According to PET-OMat-S (machine-learned potential), a neutral N interstitial in Ni in Fm-3m (27-atom cell, from the pure elements) has an E_f of 0.62 eV.

According to PBE0@PBE, SbAs₇S₁₂ in Pm, No. 6 has a theoretical VBM–CBM gap of 2.17 eV.

At the PET-MAD-S 1.6 (machine-learned potential) level, ordered RuGe₀.₅Si₀.₅ in P2₁, No. 4 shows a bulk modulus B of 156 GPa.

At the BLYP level, neutral Hᵢ in fct PtFe (simulation box of 32 atoms) (remark: not the ground state) shows a DOS within ~0.4 eV of EF of 1.035 states/eV per atom, a net spin magnetic moment per cell of 0.000 Bohr magnetons and a largest on-site spin moment of 2.901 Bohr magnetons.

At the PET-MAD-S 1.6 (machine-learned potential) level, the ordered Ta₀.₇₅Nb₀.₂₅C(110) surface in P4/mmm, No. 123 (9.0 Å slab) shows a surface energy σ of 1.45 J m⁻².

At the r²SCAN level, an ultrathin sheet of WSeTe in P6₃mc, No. 186 (3-layer stack) (remark: doubtful) shows an E_vac − E_VBM of 5.49 eV.

According to GGA-PBE, the (110) surface of AlN in F-43m (4.7 Å film) has a surface energy σ of 2.31 J m⁻².

According to SCAN, an ultrathin sheet of MoW₂S₆ in Cm, No. 8 (1L) has a hole conductivity effective mass (directional harmonic mean) of 0.528 m0.

According to PET-OMAD-S (machine-learned potential), the CuPt-ordered GaP₀.₅As₀.₅(112̄0) surface (5.9 Å slab) has a surface energy σ of 0.76 J m⁻².

According to PBE+D3(BJ), an ultrathin sheet of As₂Te₃ (arsenic tritelluride) in C2/m, No. 12 (1L) has an E_vac − E_VBM of 4.70 eV.

According to PBE+D3, the rock-salt lithium chloride(110) surface (9.0 Å slab) has an electron affinity χ of 1.19 eV.

According to GGA-PBEsol, the TiVO₄(100) surface in P4̄2₁m, No. 113 (4.6 Å slab) has an E_vac − EF of 5.22 eV.

According to GGA-PBEsol, a film, in (111) orientation, of Fe₃Ge (~8 Å thick, outermost Fe replaced by Os) has a mean nearest-neighbour (NN) spacing of 2.510 angstrom, a geometric thickness (center to center of the outermost atoms) of 6.919 angstrom and a distance from a substituted site to the nearest host atom in the film of 2.555 angstrom.

At the PBE+D3(BJ) level, a sheet of tetragonal FeTe in P4/nmm (2 layers) shows an energy of cleavage of 0.62 J m⁻².

According to PET-OMat-S (machine-learned potential), neutral Sb_In (next to 4 Sb) in In₃AsSb₂ in P3m1, No. 156 (24-atom simulation cell, with respect to the elemental phases) has an E_f of 1.09 eV.

At the LDA level, the ordered PbS₀.₅Se₀.₅(010) surface in C2/m, No. 12 (8.4 Å slab) shows a mean nearest-neighbour (NN) spacing of 2.749 angstrom, a height difference between the highest and lowest nuclei in the film of 6.219 angstrom and a closest atom–atom distance of 2.703 angstrom.

Measurements on Ge (Fd-3m) find a volume of 22.64 Å³/atom (298 K, diffraction). According to PET-MAD-S 1.6 (machine-learned potential), diamond-cubic Ge in Fd-3m has a V/N of 23.0 Å³ per atom.

According to GGA-PBEsol, the FeNiB₂(110) surface in Amm2, No. 38 (5.2 Å slab) has a surface energy σ of 2.38 J m⁻².

According to PET-OMat-S (machine-learned potential), a neutral Ca-on-Mg antisite in CaMgH4 in P21/m (24-atom cell, from the pure elements) has an E_f of -0.97 eV.

At the GGA-PBE level, neutral V_Te in a sheet of GaTe (gallium(II) telluride) (simulation box of 36 atoms) (remark: doubtful) shows an E_vac − E_VBM of 5.04 eV.

At the SevenNet-0+D3(BJ) (machine-learned potential) level, Mg₂Cd₂ZnHgO₆ in Cm, No. 8 shows a V/N of 14.3 Å³ per atom.

At the PBE+D3(BJ) level, the AuCuSn₂(010) surface in Imm2, No. 44 (10.5 Å slab) shows a theoretical VBM–CBM gap of 0.00 eV.

At the GGA-PBEsol level, Ge_P in SrZn₂P₂ in P3̄m1, No. 164 (substituted fraction x = 1/12) shows an a of 4.047 angstrom, a c-axis lattice parameter of 7.044 angstrom, an average bond length at the dopant site (4 nearest neighbors) of 2.487 angstrom and a relative change in mean atomic volume of 0.752 %.

In experiments on AgCl (Fm-3m), the ionisation energy is 7.55 eV (UPS). At the HSE level, the rock-salt silver(I) chloride(001) surface (16.8 Å slab) shows an E_vac − E_VBM of 6.57 eV.